{"formula": "tantalum niobium phosphide (TaNbP₂)", "sg": "Imm2", "case": "+2.4% biaxial strain in the (010) plane", "xc": "PBE", "largest Ta–ligand distance in the first coordination shell [Å]": 2.562, "strain perpendicular to the (010) plane [%]": -1.934}
{"formula": "hexagonal NiSe", "case": "+2% biaxial strain in the (0001) plane", "xc": "PET-OMat-S (machine-learned potential)", "V/N [Å^3/atom]": 15.7, "measured": "unstrained NiSe (P63/mmc): volume = 15.55 Å³/atom (diffraction)"}
{"formula": "tin arsenide (Sn₄As)", "sg": "I4/mmm", "case": "on the lattice of Bi4As", "xc": "AM05", "mean density of states in a window of roughly ±0.2 eV centred on EF [states/eV per atom]": 0.596}
{"formula": "In2GaAlO6", "sg": "P-6m2", "xc": "GW (G₀W₀@PBE)", "calculated electronic band gap [eV]": 3.07}
{"formula": "intermetallic Cu₂CoSn", "sg": "Fm3̄m", "case": "at 4 GPa", "xc": "r2SCAN", "remark": "doubtful: the run may have ended in a false, metastable or unconverged electronic or spin state", "V/N [Å^3/atom]": 13.3}
{"formula": "LT-TiPtGe", "case": "+1% biaxial strain in the (111) plane", "xc": "LDA", "remark": "doubtful: it includes the strain energy of another functional's geometry", "ΔE vs. the undeformed cell [meV per atom]": 8.095}
{"formula": "Hg₂SeTe", "sg": "R3m", "xc": "PBEsol", "lowest Γ-point phonon frequency excluding acoustic modes (imaginary reported as negative) [cm-1]": 19.03}
{"formula": "Cd₅S₄Se", "sg": "R3m", "xc": "PET-OMAD-S (machine-learned potential)", "V/N [Å^3/atom]": 25.4}